DFT results

Zr3HfC4 (I4/mmm) was studied in optB88-vdW (remark: doubtful: it includes the strain energy of another functional's geometry), where its formation enthalpy equals -1.04 eV per atom.
Be3ZnSe4 (P-43m) (+1% biaxial strain in the (110) plane) was studied in DFT (PBEsol), where its ΔE vs. the undeformed cell equals 1.621 meV/atom and its average in-plane stress (tensile positive) equals 1.568 GPa.
Within MS-PBEl, ZrSSe (P63mc) is found to have a calculated energy gap of 0.93 eV. As measured, ZrSSe (P-3m1) has a band gap of 1.46 eV (single crystal, n-type, approximate).
Within DFT (r2SCAN), Hf2NS (P63/mmc) is found to have a bulk resistivity at room temperature of 34.8 micro-ohm cm.
NbSe2Br2 (C2/m) was studied in r2SCAN+D3(BJ), where its volume per atom equals 25.7 Å^3/atom. In experiments on NbSe2Br2 (C2/m), the volume is 25.58 Å³/atom (293 K, diffraction).
PbCu2GeCl6 (R-3) was studied in DFT (r2SCAN), where its me* equals 0.55 m₀.
CrB-type tungsten monoboride (-2.4% uniaxial strain along [010]) was studied in r2SCAN+rVV10, where its calculated energy gap equals 0.00 eV. When unstrained WB (Cmcm) is measured, the band gap is 0 eV (a metal, no gap).
GaY2Sc3N6 (P3m1) was studied in HISS, where its calculated minimum vertical band gap equals 2.933 eV and its mh* (harmonic average over directions) equals 0.398 m₀.
Within r2SCAN+D3(BJ), Zr2HfSe3S3 (P1) is found to have a D_calc of 5.303 g/cc, an average distance from each atom to its closest neighbor of 2.586 angstrom, a cell length a of 6.064 angstrom, a length of lattice vector b of 6.432 angstrom, a c-axis length of 6.433 angstrom and an avg. distance from Se to its 3 NNs of 2.682 angstrom.
Within DFT (PBEsol), YBO2Se (Cmc21) is found to have an incompressibility of 56 GPa.
Within DFT (r2SCAN), Al2GaAs3 (P3m1) (+1% biaxial strain in the (10-10) plane) is found to have a ΔE vs. the undeformed cell of 2.178 meV/atom and an average in-plane stress (tensile positive) of 1.539 GPa.
Within DFT (PBEsol), cubic TaBiBa2O6 is found to have a minimum optical phonon frequency ω_min at the Γ point (imaginary modes negative) of -143.0 cm⁻¹.
Within DFT (PBEsol), BaKSb (F-43m) (remark: without LO-TO splitting) is found to have a highest optical phonon frequency at Γ of 118 cm⁻¹.
Within PET-MAD-S 1.6+D3(BJ) (machine-learned potential), Zn2Be2SeS3 (Cm) is found to have an incompressibility of 83 GPa.
GaCo2Sc3 (P4/mmm) was studied in WC, where its magnetization M equals 0.13 μB/atom.
wurtzite zinc telluride (-1.2% biaxial strain in the (0001) plane) was studied in PET-OMat-S (machine-learned potential), where its ΔE vs. the undeformed cell equals 2.591 meV/atom and its average in-plane stress (tensile positive) equals -1.206 GPa.